DFT results

formula; space group; case; functional; remark; theoretical direct band gap [eV]; experiment
galena (PbS); -; at 1 GPa; GW (G0W0@PBE); -; 0.690; PbS (rocksalt, Fm-3m) at ambient pressure: smallest direct gap 0.41 eV (300 K)
Ga3AlN4; Cm, No. 8; (010) plane strained biaxially by -2%; HSE06@PBE; -; 3.660; Ga3AlN4 (alloy, P63mc): band gap 3.95 eV (film, 106 nm, 300 K, spectroscopic ellipsometry)
wurtzite GaSb; P63mc, No. 186; initial space group Cmc21; DFT (PBEsol); doubtful: the gap is so narrow that the bands may be crossed or inverted; 0.071; GaSb (P63mc): band gap 0.84 eV (nanostructure, monochromated valence EELS onset)
SnPbSe2; P4/nmm, No. 129; -; PBE0; doubtful: the step to a band edge, which was taken from another method's bands, may not hold here; 0.380; -
alpha-BeSO4; -; -; DFT (PBEsol); -; 7.031; -
rock-salt SrS; Fm-3m; at 1.5 GPa; TPSS; -; 3.037; SrS (NaCl type, Fm-3m) at ambient pressure: smallest direct gap 4.83 eV (single crystal, 2 K, direct gap at X point)
MgYLuO4; I4mm; -; HSE06 hybrid DFT; -; 4.966; -
BAlAs2; P3m1, No. 156; -; GW (G0W0@PBE); doubtful: the step to a band edge, which was taken from another method's bands, may not hold here; 0.949; -
Ga4AlP4As; Imm2; -; DFT (PBEsol); -; 1.365; -
Al2SeS; P3m1, No. 156; -; DFT-LDA; -; 2.122; -
hexagonal La2O3; -; (0001) plane strained biaxially by -3%; DFT (PBE); -; 3.932; La2O3 (C-form, Ia-3): optical gap 5.6 eV (film, onset of strong absorption, UV absorption edge)
InTaO4; P-4m2, No. 115; -; DFT (PBEsol); -; 2.897; -
SrZrO3; Imma; -; rev-vdW-DF2; -; 3.687; -
GaSc2AlB2N6; Cm, No. 8; +2% axial strain in the [100] direction; WC; -; 2.175; -
orthorhombic ZnGeN2; Pna21, No. 33; -; DFT (PBE); -; 1.677; band gap 3.2 eV (powder, diffuse reflectance at room temperature)
YAl7N8; P4/mmm; -; DFT (PBE); -; 0.451; -